First-principles data

[DFT (r2SCAN)] Sr5Si2N6 (C2/c, no. 15), (11-1) surface plane: surface energy = 0.90 J/m2
[DFT (r2SCAN)] Ba2SiO4 (Pnma, no. 62): volume = 18.7 Å3/atom; vs observed: volume = 15.84 Å³/atom (diffraction)
[r2SCAN+rVV10] NdAsO4 (I41/amd, no. 141): theoretical density = 5.52 g/cm3, signed distance to the hull of all other phases (positive above) = 20 meV/atom
[DFT (r2SCAN)] Mo4VGe3 (I4/mcm, no. 140) (remark: the magnetic order is undecided): net magnetic moment μ = 0.00 μB per atom
[RPBE] GaZn2Ag8 (C2/m, no. 12), (112) surface plane: RPBE E_ads(O2, molecular) = -0.86 eV
[DFT (r2SCAN)] FeB-type HfSi: formation enthalpy = -0.86 eV/atom; vs observed: formation enthalpy = -142 kJ/mol (298 K)
[DFT (r2SCAN)] Mo3InS3 (P63/m, no. 176), (11-20) surface plane: surface energy = 0.16 J/m2
[DFT (r2SCAN)] pyrochlore Lu2Ti2O7 (Fd-3m): volume = 11.4 Å3/atom
[HSE06 with spin-orbit coupling] Pb4Se3S (P4/mmm): HSE06 direct–fundamental gap difference including SOC = 0.00 eV, decrease in the HSE06 bandgap on including SOC = 0.57 eV
[DFT (r2SCAN)] Pd7MnAs2 (I4/mmm, no. 139): volume = 16.0 Å3/atom
[r2SCANh] Nb12Ga3ScO36 (Cm, no. 8): volume = 12.1 Å3/atom
[DFT (PBEsol)] La3Sb2Te (Immm, no. 71): G-modulus = 32 GPa, Young's modulus of elasticity = 80 GPa
[DFT (r2SCAN)] rosiaite-type CaSb2O6, neutral O vacancy defect (Vac_O): change in net magnetic moment per vacancy = 0.00 Bohr magnetons
[RPBE] Cd2HgGd (Cmcm, no. 63), (010) surface plane (remark: relaxed again to a volume 9% larger than its try's): adsorption energy of atomic hydrogen at the GGA-RPBE level = 0.17 eV
[r2SCAN+rVV10] ordered HgSiSb1.5P0.5 (C2, no. 5): lowest E_f (antisite pair) = 0.64 eV
[DFT (r2SCAN)] RuCo3 (Pm-3m, no. 221): largest local moment = 2.05 Bohr magnetons, μ0M = 1.77 T, absolute DOS spin polarization at EF = 32 %, E(lowest non-FM order) − E(FM) = 114 meV per magnetic atom
[DFT (r2SCAN)] spinel Co3Se4 (remark: the magnetic order is undecided): net magnetic moment μ = 0.00 μB per atom
[DFT (r2SCAN)] Mn2LaSr3O8 (Amm2, no. 38), (010) surface plane: surface energy = 1.04 J/m2
[r2SCAN+rVV10] Ag2HgGeSe2S2 (C2), neutral Se vacancy: change in net magnetic moment per vacancy = 0.00 Bohr magnetons
[DFT (r2SCAN)] Cu9SrSi4 (I4/mcm, no. 140), (110) surface plane: surface energy = 1.55 J/m2
[DFT (r2SCAN)] Ir6NbTi5 (Immm, no. 71): theoretical density = 13.72 g/cm3, signed distance to the hull of all other phases (positive above) = -21 meV/atom, cohesive energy of the solid = 6.96 eV/atom, D(EF) = 0.49 per eV per atom
[DFT (r2SCAN)] Sn2Ga2O7 (C2/c, no. 15): self-trapped hole level depth = 1.94 eV, self-trapping energy of the hole polaron = 0.753 eV
[r2SCAN+rVV10] RhNb9Se20 (P-1): theoretical density = 6.26 g/cm3, signed distance to the hull of all other phases (positive above) = 52 meV/atom, cohesive energy of the solid = 4.94 eV/atom, D(EF) = 0.34 per eV per atom
[DFT (r2SCAN)] Ti3ON3 (I-43m, no. 217): B0 = 176 GPa